First-principles data

ScTi2Cr3 (space group P4/mmm) was studied in r2SCAN meta-GGA (remark: not the ground state), where its computed band gap equals 0.00 eV. RbKSrCr2O8 (space group R3m) (+1.5% biaxial strain in the (0001) plane) was studied in DD-PBE0, where its computed band gap equals 6.15 eV. Within HSE06 hybrid DFT, TaYN2O (space group Ima2) is found to have a computed band gap of 1.92 eV. Experimentally, TaYN2O (alloy, Pnma) has a band gap of 2.1 eV (diffuse reflectance). In3Fe (space group P4_2/mnm) was studied in r2SCAN meta-GGA, where its computed band gap equals 0.37 eV. Within r2SCAN meta-GGA, a two-dimensional (2D) nanosheet of ordered HfSe0.75Te1.25 is found to have a computed band gap of 0.17 eV. SnCdPb3Te5 (space group R3m) (-0.8% isotropic strain within the (0001) plane) was studied in r2SCAN meta-GGA, where its computed band gap equals 0.43 eV. Cu2CdSnSeTe3 (space group P1) was studied in HSE06 hybrid DFT, where its computed band gap equals 0.49 eV. In4Au3Ni5 (space group P3m1) was studied in DFT-LDA, where its computed band gap equals 0.00 eV.